Simulation summary

- Sr2ZnSe2F2 [P-4m2]: GW (G₀W₀@r²SCAN) computed bandgap 3.79 eV
- Ca$_2$GaSi$_3$ [Pmm2]: HSE06 computed bandgap 0.00 eV
- ordered CuAlSTe$_{0.5}$Se$_{0.5}$ [P1]: r2SCAN static dielectric constant ε$_0$ 9.0
- Na$_3$BaCa$_2$P$_2$Sb [Amm2]: MACE-MPA-0 (machine-learned potential) volume 26.8 Å^3/atom
- RaPbSe2 [R-3m]: r²SCAN+SOC E$_{form}$ -1.37 eV per atom
- MgMoN2 [P63/mmc]: PBEsol on HSE06 bands with spin–orbit coupling hole mobility in the ab plane at 300 K 619.0 cm²/(V s), 300 K hole mobility along the crystallographic c axis 257.3 cm²/(V s), in-plane averaged hole mobility μ$_h$ (strained plane, T = 300 K) 619.0 cm²/(V s), μ$_h$ (300 K, perpendicular to the strained plane) 257.3 cm²/(V s)
- ZnSn$_3$O$_4$ [Pmm2]: HSE06 computed min. direct gap 2.340 eV
- In$_3$SbSe$_2$ [Fmmm]: r2SCAN density of states within about 0.4 eV of the Fermi energy 0.307 states/eV per atom
- Cd$_2$TlPN$_4$ [Pmn2$_1$]: HSE06 volume 13.7 Å^3/atom
- Cs$_4$Au$_2$PBi [Amm2]: r2SCAN m$_h$* (harmonic average over directions) 1.067 mₑ
- η-Mn$_3$N$_2$ [I4/mmm]: PBEsol+SOC density of states within about 0.4 eV of the Fermi energy 0.516 states/eV per atom, maximum local spin moment 3.165 μ_B, magnitude of the largest atomic orbital magnetic moment 0.014 μ_B; vs measured: ordered moment 3.4 μB (for Mn, 11 K, neutron powder diffraction)
- ordered In$_{0.25}$Ga$_{0.25}$Al$_{0.5}$N [Amm2], (001) plane strained biaxially by -1%: LAK computed bandgap 2.51 eV
- Ba4N2HCl [R-3m]: r2SCAN static dielectric constant ε$_0$ 54.8
- Li$_2$GaBS$_4$ [I$\bar{4}$]: MACE-MPA-0+D3(BJ) (machine-learned potential) lowest Γ-point phonon frequency excluding acoustic modes (imaginary reported as negative) 117.2 cm-1
- Mg2ZnBe3As3H3 [R3]: PBEsol density of states within about 0.4 eV of the Fermi energy 0.123 states/eV per atom, max. Γ phonon freq. (computed cell) 1553 cm-1
- Y$_3$Ir$_2$Zn [P4/mmm]: r²SCAN+D3(BJ)-ATM (remark: doubtful) density of states within about 0.2 eV of the Fermi energy 0.514 states/eV per atom
- Na$_2$HOCl [P2$_1$/m]: PBEsol static dielectric constant ε$_0$ 7.2
- Cs2CaMgAs2 [P-4m2]: BLYP (remark: without LO-TO splitting) top zone-centre optical mode 224 cm-1
- ordered Rb$_{0.5}$K$_{0.5}$LiSe [P4mm], lattice fixed to that of RbKLi$_2$S$_2$: HSE06 computed bandgap 3.87 eV
- LiCaP [P$\bar{6}$m2]: r2SCAN mass density 2.168 g/cm³, average nearest-neighbor distance ⟨d$_{NN}$⟩ 2.638 Å, a-axis length 4.151 Å, length of lattice vector c 4.003 Å, average distance from the Ca site to its 12 nearest neighbors 3.122 Å
- ZrSe [P6$_3$mc]: PBEsol volume 23.0 Å^3/atom
- PdCuGa$_2$ [P4/mmm]: PET-OMAD-S (machine-learned potential) (remark: without LO-TO splitting) top zone-centre optical mode 198 cm-1
- SrAgBi [I4$_1$md], at 2 GPa: rVV10 density of states within about 0.2 eV of the Fermi energy 0.345 states/eV per atom
- Ag$_3$SbO$_4$ [P$\bar{4}$3n]: HSE06 (remark: doubtful) computed bandgap 0.69 eV
- BaAu [R$\bar{3}$m]: HSE06 single-crystal elastic constant C44 3.94 GPa, Poisson's ratio (Voigt–Reuss–Hill average) 0.337, longitudinal wave speed c$_L$ in a polycrystal 2.068 km/s, transverse acoustic velocity v$_T$ in polycrystalline form 1.026 km/s, θ$_D$^el 98.68 K
- ordered Sr$_2$Si$_{0.5}$Ge$_{0.5}$O$_4$ [F222]: PBEsol (remark: without LO-TO splitting) top zone-centre optical mode 862 cm-1
- ordered Rb$_{0.5}$K$_{0.5}$CuSe [P$\bar{3}$m1]: optPBE-vdW bulk modulus K 35 GPa
- CaPtCu$_2$ [R3m], lattice fixed to that of CaNiCu$_2$: r²SCAN+rVV10 density of states within about 0.2 eV of the Fermi energy 0.373 states/eV per atom, average v$_F$ 6.177 10⁵ m/s
- Li$_3$N [Pm$\bar{3}$m]: PBEsol lowest Γ-point phonon frequency excluding acoustic modes (imaginary reported as negative) 251.1 cm-1, average lattice thermal conductivity at 300 K 17.43 W/(m K), isotopically pure lattice thermal conductivity κ$_{pure}$ at 300 K, averaged over x, y and z 18.14 W/(m K)
- Li$_2$AlIrO$_4$ [P2/m], (100) plane strained biaxially by +1%: PBEsol strain energy E$_s$ 2.153 meV per atom, average of the two in-plane principal stresses (tension taken as positive) 3.837 GPa
- HfV$_3$P$_2$ [I4mm], (110) plane strained biaxially by +0.75%: HSE06 (remark: without LO-TO splitting) top zone-centre optical mode 435 cm-1
- CaRh2GaSi [I4mm], at 10 GPa: HISS+SOC computed bandgap 0.00 eV